Simulation summary

| Compound | Symmetry | Case | observed | Functional | Remark | Result |
|---|---|---|---|---|---|---|
| tetragonal scheelite bismuth vanadium tetraoxide | I4₁/a | +2% uniaxial strain along [001], other dimensions held | - | DFT-PBEsol | - | strain energy 2.723 meV per atom; σ (uniaxial, tension positive) 3.373 GPa |
| Zn₃S₂Te | P3m1 | - | - | DFT (r2SCAN) | - | calculated energy band gap 0.76 eV |
| Ag₄Ti₂S₂Te₃Se | P1 | - | - | DFT (r2SCAN) | - | frequency of the lowest Γ-point optical mode (negative values denote imaginary frequencies) 22.87 cm^-1 |
| Zr₂Ni₂Sn | Cmmm | -0.75% biaxial strain in the (010) plane | unstrained Zr2Ni2Sn (P4/mbm): volume 17.05 Å³/atom (diffraction) | DFT (r2SCAN) | - | atomic volume 17.4 Å³ per atom |
| InSbTe₄ | C2/m | - | - | DFT-PBEsol | - | density of electronic states g(E) within roughly 0.2 eV on either side of the Fermi level 0.579 states/eV per atom; Hill-averaged shear modulus GH 9.23 GPa; E_VRH 26.20 GPa; Poisson's ratio (Voigt–Reuss–Hill average) 0.419; polycrystalline P-wave velocity 3.107 km s⁻¹; polycrystalline shear wave velocity 1.158 km s⁻¹ |
| D023 Pd₃In | - | - | - | OFR2 | doubtful: the average over energy may be far from the value at the Fermi level itself, and can even change the other way | density of electronic states g(E) within roughly 0.2 eV on either side of the Fermi level 0.452 states/eV per atom |
| MoMnIrSi | Imm2 | - | - | AM05 | doubtful | magnetization M 0.54 μB per atom |
| CsPdBr₃ | C2/m | +1.5% biaxial strain in the (100) plane | - | DFT-PBEsol | without LO-TO splitting | highest-frequency Γ mode without LO–TO splitting 266 cm^-1 |
| AuPbAs | P3m1 | on the lattice of AuSnAs | - | r²SCAN+rVV10 | - | density of electronic states g(E) within roughly 0.2 eV on either side of the Fermi level 0.440 states/eV per atom; Fermi velocity averaged over the Fermi surface 10.22 10⁵ m/s |
| MgCdHg2Se4 | I-42m | +1.6% uniaxial strain along [100] | - | GW (G0W0 from r²SCAN) | - | calculated energy band gap 1.06 eV |
| Cu₂MgSiS₃Te | Cm | - | - | DFT (LDA) | - | calculated smallest direct gap 1.064 eV |
| MgVGe | P4/nmm | at 6 GPa | - | PET-MAD-S 1.6 (machine-learned potential) | - | frequency of the lowest Γ-point optical mode (negative values denote imaginary frequencies) 136.3 cm^-1 |
| rubidium hexachlorozirconate | R-3 | +1.2% biaxial strain in the (11-20) plane | - | HSE06+D3(BJ) | - | calculated smallest direct gap 4.874 eV; strain energy 0.798 meV per atom; mean biaxial stress (tension positive) 0.376 GPa |
| Hf₂CP | P6₃/mmc | - | - | DFT-PBEsol | - | ΔEf -1.18 eV/atom |
| InRhTe₂ | R-3m | - | - | AM05 | - | atomic volume 29.0 Å³ per atom |
| TiNbMoSi | P4mm | - | - | PET-OMat-S (machine-learned potential) | - | elastic tensor component C44 63.22 GPa; Poisson's ratio (Voigt–Reuss–Hill average) 0.331; polycrystalline P-wave velocity 6.091 km s⁻¹; polycrystalline shear wave velocity 3.061 km s⁻¹; θD from elastic constants 407.0 K |
| AuInSn | F-43m | - | - | PET-OMAD-S (machine-learned potential) | - | Hill-averaged shear modulus GH 7.18 GPa; E_VRH 20.81 GPa; elastic tensor component C11 81.28 GPa; elastic tensor component C12 60.35 GPa; elastic tensor component C44 5.56 GPa; Poisson's ratio (Voigt–Reuss–Hill average) 0.449 |
| Sn2Sb2Te5 | Cm | - | - | BEEF-vdW | - | atomic volume 36.0 Å³ per atom |
| TiZr₂Si₂ | P4/mbm | on the lattice of TiTa2Si2 | - | DFT-PBEsol | - | electron-phonon resistivity at 300 K 30.3 uOhm cm |
| In₅AlP₄As₂ | P3m1 | +2.4% biaxial strain in the (0001) plane | - | GW (G0W0 from HSE06) | - | calculated energy band gap 1.29 eV |
| K₂GaH₅ | P4/mmm | on the lattice of K2AlH5 | - | DFT-PBEsol | without LO-TO splitting | highest-frequency Γ mode without LO–TO splitting 1416 cm^-1 |
| AgTaCl₆ | R-3 | at 1.5 GPa | - | HISS | without LO-TO splitting | highest-frequency Γ mode without LO–TO splitting 401 cm^-1 |
| dicalcium stannate | Pbam | - | - | DFT-PBEsol | - | static relative permittivity 12.6 |
| Cd₂HgZn₃O₆ | P3m1 | - | - | hybrid DFT (HSE06) | - | calculated smallest direct gap 0.564 eV; directionally averaged hole effective mass (harmonic mean) 0.747 m_0 |